First-principles data

Calculations on K2CdPu3O12 (P2/c) with r²SCAN yield a V/N of 16 Å³ per atom.
Calculations on rhombohedral TlTc(SO4)2 (#148) with r²SCAN yield a V/N of 14 Å³ per atom.
With r2SCAN+U, we obtain for cubic Fr2RbMoF6 (#225) a V/N of 21 Å³ per atom.
Calculations on tetragonal MgZr (#129) with r²SCAN yield a V/N of 23 Å³ per atom.
With r²SCAN, we obtain for monoclinic Sc6SbP2S3 (#12) a V/N of 19 Å³ per atom.
With r²SCAN, we obtain for orthorhombic NiPd5Zn6 (#65) a V/N of 14 Å³ per atom.
Calculations on RuO2 (P21/c) with r²SCAN yield a V/N of 10 Å³ per atom. Experiment gives RuO2 (P42/mnm) a volume of 10.45 Å³/atom (diffraction).
With r²SCAN, we obtain for tetragonal Ca2PdPt3As4 (#115) a V/N of 19 Å³ per atom.
Calculations on CaMg3GeN4 (Cm) with r²SCAN yield a V/N of 13 Å³ per atom.
With r²SCAN, we obtain for tetragonal Ti2ZnAl (#123) a V/N of 16 Å³ per atom.
Calculations on Heusler Co2FeGa with r²SCAN yield a V/N of 11 Å³ per atom. Measurements on Co2FeGa (Fm-3m) find a volume of 11.80 Å³/atom (diffraction).
Calculations on ZrOTe (P4/nmm) with r2SCAN+rVV10 yield a V/N of 20 Å³ per atom.
With r²SCAN, we obtain for LaCo3 (R-3m) a V/N of 18 Å³ per atom.
Calculations on La3SbN2 (Pmmn) with r²SCAN yield a V/N of 25 Å³ per atom.
Calculations on CaYbAt4 (P2/m) with r2SCAN+rVV10 yield a V/N of 43 Å³ per atom.
Calculations on hexagonal La2RhAl3 (#194) with r²SCAN yield a V/N of 21 Å³ per atom.